First-principles data

1. Sr₃Sc₂O₅S in P4/mmm, tetragonal: PBEsol (remark: doubtful) hole effective mass mh* harmonically averaged over directions 0.943 m0
2. BaTe in Pm3̄m, cubic: MS2 mean atomic volume 37.5 Å3/atom [experiment: BaTe (Fm-3m): volume 42.62 Å³/atom (diffraction)]